DFT results

Compound & Symmetry & Case & Theory & CBM depth below vacuum [eV] & lab value \\
\hline
B2AsP (101) surface & I-42d, No. 122 & outermost layer half a layer of B, subsurface As, from the bulk band edges & DFT (r2SCAN) & 3.82 & - \\
AgPS (011) surface & Pnma, No. 62 & outermost layer Ag, subsurface P, from the bulk band edges & hybrid DFT (HSE06) & 4.57 & - \\
Mg3SeS2 & Immm & (001) surface, ending in half a plane of MgSe over S, from the bulk band edges & hybrid DFT (HSE06) & 2.66 & - \\
SnGeO3 (210) surface & P21/c, No. 14 & outermost layer 2 O, subsurface Sn2Ge2, from the bulk band edges & hybrid DFT (HSE06) & 3.09 & - \\
Sr8Bi4OF2 (103) surface & I4/mmm, No. 139 & outermost layer Sr, subsurface F, from the bulk band edges & r²SCAN+rVV10 & 1.25 & - \\
Ba3CdTa2O9 & P-3m1 & (10-10) surface, ending in half a plane of BaCdO over 2 O, from the bulk band edges & hybrid DFT (HSE06) & 0.70 & - \\
MgCdSe2 (10-14) surface & R3m, No. 160 & outermost layer half a layer of MgCd, subsurface 2 Se, from the bulk band edges & r²SCAN+rVV10 & 4.65 & - \\
molybdenum ditelluride (001) surface & Cmce, No. 64 & outermost layer Te, subsurface Mo, pattern: 2 of 2 that end so, from the bulk band edges & hybrid DFT (HSE06) & 3.82 & MoTe2 (P63/mmc): electron affinity = 4.14 eV (film, 5.6 nm, UPS valence edge combined with the Tauc gap) \\
GaAlTeO6 (100) surface & P42nm, No. 102 & outermost layer 3 O, subsurface GaAlTe, from the bulk band edges & hybrid DFT (HSE06) & 5.92 & - \\
perovskite YRuO3 (010) surface & - & outermost layer O, subsurface Ru, from the bulk band edges & DFT (r2SCAN) & 4.89 & - \\
orthorhombic zinc silicon nitride (010) surface & Pna21, No. 33 & outermost layer N, subsurface ZnSi, from the bulk band edges & DFT (r2SCAN) & 2.67 & - \\
Cu2InGaSe4 (102) surface & I-42m, No. 121 & outermost layer Se, subsurface Cu2InGaSe2, from the bulk band edges & DFT (r2SCAN) & 4.89 & - \\
Ba2MnB6O12 (10-11) surface & R-3, No. 148 & outermost layer O, subsurface O, from the bulk band edges & r²SCAN+U & 1.27 & - \\
K2AgTaS4 & Fddd & (010) surface, ending in 2 S over K2AgTa, from the bulk band edges & hybrid DFT (HSE06) & 2.79 & - \\
Sr2Si5N8 (100) surface & Pmn21, No. 31 & outermost layer half a layer of Si2N4, subsurface Sr2Si3N4, from the bulk band edges & DFT (r2SCAN) & 1.87 & - \\
neptunium tetrachloride (100) surface & I41/amd, No. 141 & outermost layer Cl, subsurface NpCl2, from the bulk band edges & r²SCAN+rVV10 & 6.60 & - \\
Ag2InGaS4 & I-4 & (110) surface, ending in AgGaS2 over S, from the bulk band edges & DFT (r2SCAN) & 4.88 & - \\
Cd7ZnTe8 & F-43m & (210) surface, ending in Te (out of 3 Te) over Te, from the bulk band edges & hybrid DFT (HSE06) & 4.52 & - \\
Mg3Nb2O8 (111) surface & C2/m, No. 12 & outermost layer half a layer of O, subsurface half a layer of O and Mg, from the bulk band edges & DFT (r2SCAN) & 3.65 & - \\
β′-molybdenum trioxide (010) surface & P21/c, No. 14 & outermost layer 2 O, subsurface Mo2O3, from the bulk band edges & hybrid DFT (HSE06) & 5.90 & MoO3 (Pnma): electron affinity = 6.4 eV \\
VO2 & P4/ncc & (001) surface, ending in VO2 over VO2, from the bulk band edges & r²SCAN+U & 4.48 & - \\
Bi2AlSe2BrCl4 (101) surface & P-1, No. 2 & outermost layer half a layer of Br, subsurface Cl, from the bulk band edges & r²SCAN+rVV10 & 5.30 & - \\
CoMn(PO4)2 (010) surface & P21/m, No. 11 & outermost layer 2 O, subsurface CoMnP2O4, from the bulk band edges & r²SCAN+U & 7.18 & - \\
two-layer pseudowollastonite (calcium metasilicate) & - & (11-1)-oriented surface, outermost layer O, subsurface SiO, O and Ca, from the bulk band edges & DFT (r2SCAN) & 1.88 & - \\
BaPb2(CO3)2F2 (01-12) surface & R-3m, No. 166 & outermost layer F, subsurface PbO and C, from the bulk band edges & r²SCAN+rVV10 & 1.85 & - \\
magnesium cobalt sulfide (110) surface & Fd-3m, No. 227 & outermost layer S, subsurface Co, from the bulk band edges & hybrid DFT (HSE06) & 5.08 & - \\
mercury(II) hydroxide fluoride (100) surface & P212121, No. 19 & outermost layer half a layer of Hg, subsurface H, from the bulk band edges & DFT (r2SCAN) & 4.98 & - \\
ZnGa2GeN4 & I-42m & (110) surface, ending in N over 2 Ga, from the bulk band edges & DFT (r2SCAN) & 4.06 & - \\
scheelite-type hafnium germanate (101) surface & - & outermost layer O, subsurface Ge, from the bulk band edges & DFT (r2SCAN) & 3.26 & - \\
CaMg2N2 & P-3m1 & (10-12) surface, ending in half a plane of Ca over Mg, from the bulk band edges & hybrid DFT (HSE06) & -0.29 & - \\
MnFeO(BO3) & Pnma & (010) surface, ending in half a plane of MnFeO(BO3) over MnFeO(BO3), from the bulk band edges & hybrid DFT (HSE06) & 3.59 & - \\
Ca2ZrSi4O12 (010) surface & P21/m, No. 11 & outermost layer half a layer of CaZr, subsurface 2 O, from the bulk band edges & hybrid DFT (HSE06) & 0.16 & - \\